## CdZn5S5Se in No. 156
PBE results
lattice parameter a: 3.934 Å
cell length c: 19.41 Å
D_calc: 4.332 g cm⁻³
average distance from each atom to its closest neighbor: 2.381 Å
d_min(Se–first shell): 2.445 Å
maximum first-shell bond length around selenium: 2.477 Å

## BeAl in No. 221
MACE-MPA-0 (machine-learned potential) results
ΔEf: 0.3 eV per atom

## BiSbSe4 in No. 187
PBEsol results
ΔEf: 0.0 eV per atom

## Cd2ZnS3 in P3m1
PET-OMAD-S (machine-learned potential) results
V/N: 23 Å³/atom

## cubic perovskite PbTiO3, starting symmetry: Pmmm
PBE results
E − E(Pm-3m): 0.00 meV atom⁻¹

## Cs2NaLaCl6 in No. 139
vdW-DF-cx results
V/N: 33 Å³/atom

## MnSnO3 in No. 161
RPBE+U results
largest local spin magnetic moment μ_spin: 4.595 μ_B

## Mg2SnSiN4 in I-4, -0.75% biaxial strain in the (100) plane
PBE results
theoretical band gap: 2.0 eV

## MnFeBr4, nanosheet, uniaxially strained in-plane by +4%, normal to a shortest lattice vector, remaining dimensions unchanged
PBEsol results
work function Φ: 5.3 eV

## NbTi2TaC4 in Pmmm, at 16 GPa
PBE results
V/N: 10 Å³/atom

## MgCd2ZnTe4 in No. 8, strained +1.5% in shear between [100] and [010]
PBEsol results
effective mass of electrons: 0.09 m₀

## CdHgSe2 in No. 156, uniaxial [1-100] strain of -2.4%
PBE results
avg. transverse strain εT: 0.847 %

## Al2O3 in No. 160, +1.5% biaxial strain parallel to (0001), zero out-of-plane strain
SevenNet-l3i5 (machine-learned potential) results
remark: without LO-TO splitting
highest optical phonon frequency at Γ: 757 cm-1
measured: unstrained Al2O3 (corundum, R-3c): highest zone-centre phonon = 751 cm⁻¹ (ceramic, Raman backscattering)

## InGa3S4 in No. 156
PET-OMAD-S+D3(BJ) (machine-learned potential) results
remark: without LO-TO splitting
highest optical phonon frequency at Γ: 351 cm-1

## Ga2TeS in No. 187
LDA (VWN) results
theoretical band gap: 0.0 eV

## Ba2ZrSnO6 in No. 123, uniaxial [110] strain of +2%
LDA results
V/N: 14 Å³/atom

## LaNiSnH2 in No. 194, uniaxial [0001] strain of -1.5%
r2SCAN results
density of states within about 0.2 eV of the Fermi energy: 0.320 states/eV per atom
energy relative to the unstrained structure: 0.822 meV atom⁻¹
uniaxial stress (+ tensile, − compressive): -1.410 GPa

## fcc Cu
GFN1-xTB (tight binding) results
polycrystalline P-wave velocity: 3.565 km s⁻¹
transverse acoustic velocity vT in polycrystalline form: 1.538 km s⁻¹
Debye temperature derived from elastic moduli: 214.6 K
measured: longitudinal speed of sound = 4759 m/s, or 4.759 km/s (annealed), transverse speed of sound = 2.33 km/s (polycrystal), Debye temperature = 315 K (fcc, 298 K)

## beta-Ge3N4 in No. 176
PBEsol results
theoretical band gap: 2.1 eV

## LaLuAl2O6 in I-42m
PBE results
directionally averaged hole effective mass (harmonic mean): 1.043 m₀

## InScO3 in R3m
r2SCAN results
theoretical lowest direct band-gap energy E_dir: 2.813 eV

## Mg3Cd3S5Se in No. 156, using the Mg3Zn3S5Se cell parameters
PBEsol results
theoretical lowest direct band-gap energy E_dir: 1.357 eV

## WCrO6 in No. 38
vdW-DF-cx results
effective mass of electrons: 0.50 m₀

## HfTiNb2Si4 in No. 6, -1.5% equibiaxial strain in (100)
PET-OMAD-S (machine-learned potential) results
energy relative to the unstrained structure: 7.063 meV atom⁻¹
mean in-plane normal stress in the tension-positive convention: -5.064 GPa